First-principles data

r2SCAN meta-GGA predicts that Al3AsSb2 (P3m1) has a volume of 27.3 Å³ per atom.

r2SCAN meta-GGA predicts that MgCd2S3 (P-3m1) has a volume of 19.5 Å³ per atom.

PET-MAD-S 1.6 (machine-learned potential) predicts that TaP (I41md) (-1.2% uniaxial strain along [001]) has a volume of 15.6 Å³ per atom.

rev-vdW-DF2 gives Ca2AgSn (Fm-3m) a volume of 26.1 Å³ per atom.

SevenNet-l3i5 (machine-learned potential) predicts that Ta2Mo3C2N3 (P3m1) has a volume of 10.6 Å³ per atom.

DFT (PBEsol) predicts that MgSe (magnesium selenide) (P4_2/mnm) has a volume of 27.3 Å³ per atom.

HSE06 hybrid DFT predicts that Cd2HgMgTe4 (Pmm2) has a volume of 34.9 Å³ per atom.

HISS gives ordered SrScIn0.75Ga0.25 (I4mm) (uniaxial [110] strain of -2%) a volume of 31.3 Å³ per atom.

TM predicts that ordered GaP0.4As0.6 (I-4m2) has a volume of 21.5 Å³ per atom.

r2SCAN meta-GGA gives B3N2P (I-4m2) (uniaxial [110] strain of -1.6%) a volume of 7.6 Å³ per atom.

MACE-MPA-0 (machine-learned potential) gives MgScNi4 (F-43m) a volume of 13.4 Å³ per atom.

TM gives PtTeSe (P3m1) a volume of 22.2 Å³ per atom.

PET-MAD-S 1.6 (machine-learned potential) predicts that CuCd2GaTe4 (I-4) has a volume of 31.0 Å³ per atom.

HSE06 hybrid DFT predicts that ordered Si0.875Sn0.125 (I-42m) has a volume of 21.5 Å³ per atom.

r2SCAN-L gives NiAlP (F-43m) a volume of 13.5 Å³ per atom.

PET-MAD-S 1.6 (machine-learned potential) predicts that Mo6IrAl (P4/mmm) has a volume of 15.2 Å³ per atom.

r2SCAN meta-GGA predicts that RhSn (P6_3/mmc) has a volume of 19.0 Å³ per atom. When RhSn (P213) is measured, the volume is 16.90 Å³/atom (diffraction).

PET-OMat-S (machine-learned potential) gives ZrRhCuSi2 (I-4m2) a volume of 15.0 Å³ per atom.

SG4 predicts that Y3ZnAl2 (P4/mmm) has a volume of 22.5 Å³ per atom.

r2SCAN meta-GGA predicts that VMnAl (I4mm) has a volume of 12.6 Å³ per atom.

DFT (PBEsol) predicts that D022 zirconium trialuminide (I4/mmm) has a volume of 17.3 Å³ per atom.

r2SCAN meta-GGA gives AgCuAl (Ama2) a volume of 14.4 Å³ per atom.

MACE-MPA-0 (machine-learned potential) gives ScZn3 (Pm-3m) a volume of 16.8 Å³ per atom.

DFT-LDA gives Ti5Mo (P-3m1) a volume of 15.5 Å³ per atom.